## stannite Cu2ZnGeS4
DFT (r2SCAN) results
average volume per atom: 18.5 Å³ per atom

## Ge3Si3N8 (space group P-6), +1.2% biaxial strain in the (0001) plane
DFT-PBEsol results
remark: without LO-TO splitting
ω_max(Γ): 955 cm-1

## GaAl3PAs3 (space group Cm)
GFN1-xTB (tight binding) results
average volume per atom: 22.0 Å³ per atom

## YPdGe (space group No. 216)
DFT-PBE results
formation energy per atom: -0.77 eV atom⁻¹

## CrMoN2 (space group P-3m1), P-3m1 order with 12% unlike pairs
MACE-MPA-0 (machine-learned potential) results
average volume per atom: 9.3 Å³ per atom

## BiSbS3, two-dimensional crystal, +1.5% uniaxial strain in its plane, at right angles to a shortest lattice vector, other dimensions held
HSE06@PBE results
calculated direct band gap: 1.676 eV

## NbWMo (space group No. 156), -1% biaxial strain in the (0001) plane
DFT-PBEsol results
unit-cell edge length a: 4.439 Å
lattice constant c: 2.792 Å
D_calc: 12.99 g/cm^3
average nearest-neighbor distance: 2.721 Å
smallest first-neighbour distance of molybdenum: 2.720 Å
first-shell Mo bond distance (max.): 2.792 Å

## YSc2N3 (space group No. 164)
PET-MAD-S 1.6+D3(BJ) (machine-learned potential) results
isotropic shear modulus μ (Hill approximation): 149.6 GPa
Young's modulus (Voigt–Reuss–Hill average): 349.7 GPa
stiffness matrix element C11: 366.0 GPa
stiffness matrix element C12: 79.78 GPa
stiffness matrix element C13: 75.97 GPa
stiffness matrix element C33: 390.9 GPa

## ReO3-type WO3
DFT-PBEsol results
unit-cell edge length a: 3.808 Å
D_calc: 6.973 g/cm^3
average nearest-neighbor distance: 1.904 Å
measured: a = 3.772 Å (powder); WO3 (P21/c): density = 7.16 g/cm³

## In3Ga (space group No. 65)
DFT (r2SCAN) results
remark: doubtful
mean Fermi speed: 12.02 10⁵ m/s

## InAlPAs (space group No. 156)
SevenNet-0+D3(BJ) (machine-learned potential) results
remark: without LO-TO splitting
ω_max(Γ): 399 cm-1

## Au2AsPO8 (space group No. 5), +0.5% biaxial strain in the (001) plane
DFT-PBE results
E_strain: 0.018 meV per atom
mean in-plane stress (negative in compression): 0.257 GPa